First-principles data

With HSE06+BSE, we obtain for CdCN2 (cadmium cyanamide) [R-3m] an EB of the lowest-lying direct exciton of 0.406 eV and a n_BSE(589 nm) of 2.144. With vdW-DF2, we obtain for HfAg3S4 [P-43m] a K0 of 20 GPa. Calculations on La3Y3Zn3Mg2Al [Imm2] with PBEsol yield an E_form of -0.22 eV atom⁻¹. With PBEsol, we obtain for Sr2PtCu3 [R-3m] a softest optical mode frequency at q = 0 (negative if unstable) of 81.15 cm-1, a 300 K lattice-scattering resistivity in the basal plane of 46.93 μΩ·cm, a ρc (phonon-limited, 300 K) of 33.89 μΩ·cm, a λep of 0.376 and an electronic mean free path at room temperature of 5.425 nm. With WC, we obtain for TiGeN2O [Cc] an E_form of -1.22 eV atom⁻¹. Calculations on Ti3Sn [Pm-3n] with MACE-MPA-0 (machine-learned potential) yield an average volume per atom of 17.9 Å^3/atom. With PET-MAD-S 1.6 (machine-learned potential), we obtain for BaTiF6 (barium hexafluorotitanate) [R-3m] an E_form of -4.01 eV atom⁻¹. Calculations on Si [C2/m] (at 2 GPa) with ωB97X yield a computed Eg of 5.27 eV. Measurements on Si (diamond cubic, Fd-3m) at ambient pressure find a band gap of 1.12 eV (300 K, absorptance spectroscopy with Tauc analysis).